Computed values

Crystal	Symmetry	Case	measured	Theory	Remark	Result
ordered Si₀.₅Ge₀.₅	Cm	+1.6% biaxial strain in (001), no Poisson relaxation	-	PBE	-	elastic strain energy 6.376 meV/atom; mean in-plane stress σ∥ (positive = tensile) 2.833 GPa
AlB3N2P2	P3m1	-2.4% biaxial strain in the (0001) plane	-	r2SCAN+D3(BJ)	-	strain along the (0001) plane normal 0.065 %
NiAs-type MoN	P63/mmc	-	-	PET-OMat-S (machine-learned potential)	without LO-TO splitting	highest phonon wavenumber at q = 0 (without LO–TO splitting) 552 cm⁻¹
CdGd₂P₂	Cmc2₁	-	-	PBE+U	-	E_f -0.90 eV per atom
ZrCuKS₃	Cmcm	+2% biaxial strain in (100), no Poisson relaxation	ZrCuKS3 (Cmcm): optical gap 1.4 eV (at an unstated temperature, by diffuse reflectance, on a powder)	RPBE	-	calculated smallest valence-to-conduction band gap at the same k-point 0.604 eV
Ta₂I₂F₁₁	C2	-	-	r2SCAN+D3(BJ)	-	electronic DOS in a window of about ±0.4 eV centered on the Fermi energy 0.155 states/eV per atom
orthorhombic CaCl₂	Pnnm	-	-	PBEsol	-	average electron effective mass 0.89 m_0
Mn₂Ti₄Ba₃O₁₅	C2/m	-	-	PBE+U	-	highest spin moment of any atom 3.310 μB